crystal, space group, system, method, remark, IP [eV], measured
β-BeO, -, "(110) slab, film 8.2 angstroms in thickness", DFT-PBEsol, doubtful: the cell's symmetry or starting geometry may have kept it from a lower structure, 5.09, -
Cd4MgTe5, #44, "(100) slab, film 7.0 angstroms in thickness", DFT-PBE, -, 5.37, -
O4SZn, #82, "(100) slab, film 5.0 angstroms in thickness", DFT-PBE, -, 8.21, -
AlAs, -, "(110)-cut slab, ca. 14 Å thick, outermost arsenic exchanged for phosphorus", PBEsol+D3(BJ), -, 5.41, -
NbNO, I41md, "(100) surface, 5.9 Å film", DFT-PBE, -, 6.20, -
Sb2SnTe4, #166, "2D slab, 2-layer stack", optB88-vdW, -, 5.01, -
Bi2GeTe4, #166, "2D slab, 2-layer stack", rVV10, -, 5.06, -
As3BGaIn, #156, "(11-20) slab, film 3.9 angstroms in thickness", DFT-PBE, -, 5.31, -
BiSbTe3, #10, "2D slab, 1 ML", hybrid DFT (HSE06), -, 5.35, -
AgAlSSe, #9, "(010) slab, film 8.2 angstroms in thickness", DFT (LDA), -, 5.97, -
I4PbSn, #10, "2D slab, 3-layer stack", HSE06@PBE, "doubtful: the step to a band edge, which was taken from another method's bands, may not hold here", 6.25, -
baddeleyite-type NOTa, -, "(001) slab, film 10.3 angstroms in thickness", DFT-PBE, -, 6.92, -
AlGa2NP2, #44, "(100) slab, film 7.3 angstroms in thickness", PBE0@PBE, -, 6.00, -
PtS2, #164, "2D slab, 3-layer stack", DFT-PBE, -, 5.22, -
NaO6ScSi2 pyroxene, -, "(001) slab, film 10.3 angstroms in thickness", DFT-PBEsol, -, 5.68, -
Si, #206, "(001) slab, H-capped slab of thickness 6.7 Å", PBE+rVV10L, -, 4.41, -
wurtzite GeSi, -, "(10-10) slab, H-capped slab of thickness 16.9 Å", DFT (LDA), -, 4.36, -
SeSn3Te2, #164, "(10-10) slab, film 7.6 angstroms in thickness", DFT (LDA), -, 5.03, -
rhombohedral BiI3, -, "2D slab, 4-layer stack", PBE+D3(BJ), -, 6.34, "BiI3 (R-3): ionisation energy 6.3 eV (film, ultraviolet photoelectron spectroscopy)"
GeSe2, #43, "(010) slab, film 16.1 angstroms in thickness", DFT-PBE, -, 5.73, -
TiO2, P6222, "(11-20) surface, 12.4 Å film", hybrid DFT (HSE06), -, 8.35, TiO2 (phase not stated): ionisation energy 7.3 eV
tetragonal HfO2, -, "(100) slab, film 19.5 angstroms in thickness", HSE06@PBE, -, 6.69, -
rutile GeO2, -, "(110) slab, film 9.4 angstroms in thickness", DFT-PBEsol, -, 7.66, -
Mo3S4Te2, -, "neutral sulfur vacancy (site 1 of 4) in a sheet, periodic cell with 27 atoms", DFT (LDA), doubtful, 4.89, -